Calculated properties

According to MACE-MPA-0 (machine-learned potential), Hf3Ru2CoAs3 (Amm2) has a bulk modulus K of 206 GPa.

According to DFT-LDA, a sheet of NiPS3 (+1.5% biaxial strain in its plane) (remark: doubtful) has a DOS near EF (about ±0.2 eV) of 0.605 states/eV per atom, a strain-induced change in total energy of 5.028 meV atom⁻¹ and a mean in-plane 2D stress (positive = tensile) of 1.873 N/m.

According to GGA-PBE, a sheet of Sn3Se5S (+3% biaxial strain in its plane) has a strain-induced change in total energy of 16.61 meV atom⁻¹ and a mean in-plane 2D stress (positive = tensile) of 1.966 N/m.

At the DFT-LDA level, VTaO4 (I4_1md) (+2% equibiaxial strain in (001)) shows a DOS near EF (about ±0.4 eV) of 0.382 states/eV per atom, a spin polarization near the Fermi level of 81.82 % and a highest spin magnetic moment among all atomic sites of 1.693 μ_B.

According to GGA-PBEsol, cubic double perovskite Sr2MnMoO6 (Fm-3m) (remark: doubtful) has an average volume per atom of 11.4 Å³ per atom. Experiment gives Sr2MnMoO6 (P21/c) a volume of 12.81 Å³/atom (diffraction).

According to GGA-PBE, PrCo3Ga2 (P6/mmm) has an average volume per atom of 15.5 Å³ per atom.

According to PET-OMAD-S (machine-learned potential), ScB5P6 (P-62m) (remark: doubtful: it includes the strain energy of another functional's geometry) has a heat of formation of 0.20 eV/atom.

At the AM05 level, an atomically thin sheet of MnBi2S4 (in-plane εxx = εyy = -1%) shows a calculated band gap of 0.82 eV.